(0001) Zr2CI2 surface (P-3m1); r2SCAN+rVV10; E_surf 0.2 J m-2
Zr8Si7Te9 (P-4m2); r2SCAN+rVV10; ΔHf -0.9 eV atom⁻¹
CaGe2O5 (Pbam); HSE; min[E_CB2(k) − E_CB1(k)] for k near the CBM (HSE06, up to 5 eV) 2.17 eV
Mg2CdS3 (P-3m1); a hybrid's calculation of manganese's light (HSE06 ΔSCF on r2SCAN+U's structure, scaled to measurement); emission energy Eem of Mn²⁺ 1.86 eV
BaAcS2 (R-3m); r²SCAN; magnetization M 0.0 μB per atom
Pd5Bi2Te2 (P-6m2); r2SCAN+rVV10; ΔHf -0.3 eV atom⁻¹
Cs3Sr2Ta3O10 (I4/mmm); r2SCAN+rVV10; theoretical Eg 0.0 eV
scandium(II) chloride (P6_3/mmc); r2SCAN+D4 (remark: the magnetic order is undecided); magnetization M 0.0 μB per atom
(111) pyrochlore La2Ir2O7 surface; r²SCAN; E_surf 1.1 J m-2
(010) BiCuCl4 surface (P2_1/c); r²SCAN (remark: perhaps lowered by a distortion); E_surf 0.1 J m-2
Ca3Ge2S2 (R-3m), neutral S vacancy; r²SCAN; change in net spin moment caused by a single vacancy 0.00 μB
HfTiIn5 (Cmmm); r²SCAN; largest local moment 0.78 μB; net magnetization 0.00 T; magnitude of the spin polarization at the Fermi level 0.00 %; energy of the lowest non-ferromagnetic order relative to the ferromagnetic state -5 meV per magnetic atom
ThMg2 (Fd-3m), compare: elements; RPBE; V_RPBE 26.88 Å³ per atom; ΔEf (RPBE) 0.009 eV atom⁻¹; vs measured: volume 26.23 Å³/atom (diffraction); ThMg2 (phase not stated): formation enthalpy -7.5 kcal/mol (298 K)
Cd3SF4 (R-3m); r2SCAN+rVV10; mass density 6.30 g/cm^3; energy relative to competing phases 18 meV atom⁻¹; atomization energy per atom 3.40 eV atom⁻¹
Hf3Zr2TiC4N2 (Pmma); GGA-PBEsol; bulk elastic modulus 254 GPa
CsK5Mg6F18 (C2/m); r2SCAN+rVV10; bulk elastic modulus 80 GPa